Simulation summary

Q: What does r²SCAN give for AgF (I-4m2)?
A: The enthalpy of formation is -1.11 eV/atom.
Experiment gives AgF (Fm-3m) a formation enthalpy of -204.6 kJ/mol (298 K).

Q: What does r²SCAN give for NdNi4B (P6/mmm, hexagonal)?
A: The enthalpy of formation is -0.40 eV/atom.

Q: What does r2SCAN+D4 give for TaIrGe (F-43m)?
A: The magnetization M is 0.00 μ_B/atom.

Q: What does r²SCAN give for Mg2HfRu2 (I4/mmm, tetragonal)?
A: The hyperbolic bandwidth is 0.00 eV, the chroma is 6, the lightness index L* is 74, the a* value is 0.00, the CIE 1976 colour parameter b* is 6 and the plasma energy (minimum over polarisation directions) is 4.09 eV.

Task: estimate the time-dependent LDA result for CsBaH3 (P4/mbm, tetragonal).
Answer: main EELS peak energy (TDDFT) 20.3 eV

Task: estimate the r²SCAN result for AgScS2 (C2, monoclinic).
Answer: ε_∞ 8.07, lowest optical phonon frequency 44 1/cm, highest zone-centre vibrational frequency including the LO shift 373 1/cm and frequency of Ag vibrating in phase with its periodic images 76 1/cm

Q: What does DD-r2SCANH with spin-orbit coupling give for Be2Al2Te5 (Imm2, orthorhombic)?
A: The calculated bandgap energy is 1.75 eV.

Q: What does GGA-PBEsol give for Ni3Cd2S2 (R-3m, rhombohedral)?
A: The resistivity anisotropy ρ_max/ρ_min is 2.95, the electron-phonon resistivity at 300 K along the direction of highest conductivity is 12.39 micro-ohm cm, the 300 K nanowire resistivity for a square cross section 8 nm on a side is 26.7 micro-ohm cm, the electron momentum relaxation time at 300 K (Drude model) is 22.0 fs, the plasma frequency (PBEsol) is 3.74 eV and the electron-phonon resistivity at 77 K in the Ziman approximation is 2.58 micro-ohm cm.

Task: estimate the r2SCAN+rVV10 result for β-rubidium silanide.
Answer: ρ_calc 2.20 g/cm³, energy above the lowest-energy combination of other phases 50 meV per atom and crystal binding energy relative to isolated atoms 2.73 eV/atom

Q: What does r²SCAN give for KTaO2(OH)2 (P31m, trigonal)?
A: The calculated bandgap energy is 3.62 eV.

Task: estimate the r²SCAN result for full-Heusler Rh2MnSn.
Answer: volume 15.3 Å^3/atom
Experimentally, it has a volume of 15.27 Å³/atom (diffraction).

Q: What does r2SCAN+D4 with independent particles and r2SCAN+D4's gap give for scandium oxybromide (ScOBr) (Pmmn, orthorhombic) (gap: own, wavelength: 589, thickness: 500)?
A: The ion-clamped dielectric constant within the independent-particle approximation (IPA) is 4.06.

Task: estimate the r2SCAN+rVV10 result for Ba2Mg2SeS3 (Cm, monoclinic) (remark: without LO-TO splitting).
Answer: maximum zone-center phonon frequency (no LO-TO splitting) 408 1/cm

Task: estimate the r2SCAN+rVV10 result for Hg2NI (Fd-3m, cubic).
Answer: hole effective mass in the heaviest direction 2.47 m_0, separation ΔE between the top valence band and the next lower band at the hole band edge 0.00 eV, smallest splitting between the lowest and next conduction bands near the conduction band minimum 2.02 eV and smallest energy separation to the next band among states near the valence band maximum 0.00 eV

Q: What does r2SCAN+rVV10 give for Rb2Li2TiTe4 (P42/mcm, tetragonal) (temperature: 300)?
A: The Γ_4ph/Γ_total of heat-carrying phonons at 300 K (r2SCAN, BTE) is 16 % and the phonon MFP at 50% of cumulative κ_L at 300 K from the Boltzmann transport equation with r2SCAN is 11.1 nm.

Task: estimate the rev-vdW-DF2 result for Li(NH3)I (Cmc21, orthorhombic).
Answer: enthalpy of formation -0.68 eV/atom

Q: What does r²SCAN give for KBeVO4 (I-4)?
A: The magnetization M is 0.00 μ_B/atom.

Task: estimate the AMSET (r2SCAN's bands fitted to HSE06's, with spin-orbit coupling) result for pre-perovskite lead titanium oxide (temperature: 300, bands: hse06, carriers: holes, doping: 19).
Answer: p-type Seebeck coefficient S (10¹⁹ cm⁻³, 300 K, AMSET) 255 μV K⁻¹, p-type PF_max (AMSET, 300 K) 5.0 μW/(cm K²) and peak p-type ZT at 300 K with an assumed lattice thermal conductivity 0.12

Task: estimate the r²SCAN result for LuOI (P4/nmm).
Answer: maximum zone-center phonon frequency without the nonanalytic correction 541 1/cm, position of the strongest Raman peak between 120 and 400 cm⁻¹ 383 1/cm, Raman efficiency of the most intense line between 120 and 400 cm⁻¹ 46.0 10⁻⁹ per cm and steradian, total Raman scattering efficiency in the 120–400 cm⁻¹ range (excluding LO modes) 49.8 10⁻⁹ per cm and steradian and integrated intensity of the strongest Raman peak between 120 and 400 cm⁻¹ relative to the whole spectrum 11 %

Task: estimate the r2SCAN+rVV10 result for RbCuO (Cmcm) (remark: without LO-TO splitting).
Answer: maximum zone-center phonon frequency (no LO-TO splitting) 634 1/cm

Task: estimate the Boltzmann equation in r2SCAN, with B's mass set to 69.7 result for cubic BAs (F-43m) (temperature: 300, mass of: B, mass: 69.7).
Answer: r2SCAN Boltzmann-transport lattice thermal conductivity κ_lat at 300 K, averaged over x, y and z, with the mass of one element artificially changed 110.47 W m-1 K-1, phonon thermal conductivity κ_ph in the highest-κ direction at 300 K, from the Boltzmann equation with r2SCAN and a modified mass for one element 110.47 W m-1 K-1, κ_lat along the lowest-conductivity axis (T = 300 K, BTE, r²SCAN, mass of one atomic species changed) 110.47 W m-1 K-1, ratio of κ_ph along the most conductive direction to that along the least conductive at 300 K with one element assigned a different mass (Boltzmann transport, r²SCAN meta-GGA) 1.00, κ_lat (avg., isotopically pure, 300 K, r2SCAN-BTE, mass of one element modified) 154.94 W m-1 K-1 and mean fractional linewidth ⟨Γ/ω⟩ at T = 300 K from the phonon BTE (r2SCAN, one element assigned a different mass) 0.1 %

Task: estimate the r2SCAN+rVV10 result for ordered CsBr1.5Cl1.5 (Pmc21, orthorhombic).
Answer: ρ_calc 3.61 g/cm³, energy above the lowest-energy combination of other phases 20 meV per atom and crystal binding energy relative to isolated atoms 2.51 eV/atom

Q: What does r2SCAN+rVV10 give for Ba5Sb4 (Cmce, orthorhombic)?
A: The ρ_calc is 5.32 g/cm³, the energy above the lowest-energy combination of other phases is -38 meV per atom and the crystal binding energy relative to isolated atoms is 3.79 eV/atom.
Measurements on Ba5Sb4 (Gd5Si4 type, Pnma) find a density of 5.37 g/cm³ (X-ray density, X-ray diffraction).

Task: estimate the r²SCAN result for NaYNi2O4 (P4/mmm, tetragonal).
Answer: ρ_calc 5.51 g/cm³, crystal binding energy relative to isolated atoms 5.22 eV/atom and total DOS at the Fermi energy 0.195 per eV per atom

Task: estimate the r²SCAN result for La2NI3 (C2/c, monoclinic).
Answer: magnetization M 0.00 μ_B/atom

Q: What does a calculation of effective masses (r2SCAN on HSE06's structure, without spin-orbit coupling) give for silver tetrathiophosphate (Ag3PS4) (Pmn21, orthorhombic)?
A: The average effective mass of holes is 0.97 m_0, the DOS effective mass of electrons m_de is 0.24 m_0, the electron effective mass in the lightest direction is 0.24 m_0, the maximum directional electron effective mass is 0.27 m_0, the interband spacing to the next-higher band at the electron band edge is 1.10 eV and the valence-band DOS effective mass is 1.03 m_0.

Q: What does r²SCAN give for YRuSi (Pnma, orthorhombic)?
A: The net transport spin polarization along the majority-spin direction is 0.0 %, the lowest Drude plasma frequency in any crystal direction is 2.02 eV, the max. eigenvalue of the ω_p tensor is 3.81 eV, the resistivity scaling figure of merit ρ_0 × λ is 16.9 10⁻¹⁶ Ω m², the ρ_0λ along the optimal transport axis is 11.4 10⁻¹⁶ Ω m² and the highest ρλ among the transport axes is 30.6 10⁻¹⁶ Ω m².

Q: What does G₀W₀@r2SCAN (with r2SCAN's spin-orbit coupling added) give for thallium bismuth sulfide (TlBiS2) (R-3m, rhombohedral)?
A: The calculated lowest direct energy gap at the G0W0 level including spin–orbit interaction is 0.51 eV and the calculated E_g,dir − E_g (G0W0+SOC) is 0.00 eV.

Task: estimate the HSE result for GaAsH2Br2 (C2221, orthorhombic).
Answer: calculated smallest direct gap 3.93 eV

Q: What does r2SCAN+D4 give for tetragonal scheelite bismuth orthovanadate (I41/a, tetragonal)?
A: The enthalpy of formation is -2.17 eV/atom.

Task: estimate the GGA-PBEsol result for ScCoAl4Si (P4/mmm, tetragonal).
Answer: magnetization M 0.00 μ_B/atom

Q: What does r²SCAN give for K2NiF4-type Sr2ZrO4?
A: The ρ_calc is 5.08 g/cm³ and the energy above the lowest-energy combination of other phases is 27 meV per atom.